In experiments on K3Bi2(PO4)3 (C2/c), the volume is 14.39 Å³/atom (293 K, diffraction). K3Bi2(PO4)3 (P-3) was studied in HSEsol, where its mean atomic volume equals 15 Å³ per atom.